First-principles data

* AgSi2As3 (space group Cc): PBEsol volume per atom 22.0 A^3/atom
* O2 Sc2 Sn1 (space group I4/mmm, No. 139): SG4 volume per atom 16.7 A^3/atom
* As3 Cu4 La4 P1 (space group Imm2, No. 44): r2SCAN volume per atom 21.1 A^3/atom
* Ag3 In2 Sb2 (space group P-1, No. 2): PBEsol (remark: doubtful: the cells may differ in a second way, such as a distortion that only some of them made, so their differences needn't come from the stated change) volume per atom 23.3 A^3/atom
* Co3 Ni3 Ta1 W1 (space group Amm2, No. 38): r2SCAN volume per atom 11.6 A^3/atom
* MnRh3Al4 (space group P4/mmm): MACE-MPA-0 (machine-learned potential) volume per atom 13.4 A^3/atom
* Co1 Fe1 Pt6 (space group Fm-3m, No. 225): EAM (force field) volume per atom 13.9 A^3/atom
* Ag4 Cu1 S2 (space group R-3m, No. 166): PBEsol volume per atom 17.4 A^3/atom
* Ga2 P1 Sb1 (space group P3m1, No. 156): PET-OMat-S (machine-learned potential) volume per atom 25.3 A^3/atom
* zirconium digermanide (space group P21/m, No. 11): mBEEF volume per atom 17.8 A^3/atom; vs measured: ZrGe2 (Cmcm): volume 17.78 Å³/atom (diffraction)
* Se1 Te2 Zn3 (space group P63mc, No. 186): Stillinger-Weber (force field) volume per atom 26.5 A^3/atom
* NiPdGe2 (space group Pmn21): MACE-MPA-0 (machine-learned potential) volume per atom 15.2 A^3/atom
* Au2 Ba2 Sn1 (space group Immm, No. 71): SevenNet-0 (machine-learned potential) volume per atom 31.7 A^3/atom
* CrB-type HfAl: PBEsol volume per atom 18.6 A^3/atom
* Al1 Ga1 La2 Si4 (space group Amm2, No. 38): PET-MAD-S 1.6 (machine-learned potential) volume per atom 20.1 A^3/atom
* In1 Mg2 Ru1 (space group P63/mmc, No. 194): rMS-RPBEl volume per atom 19.7 A^3/atom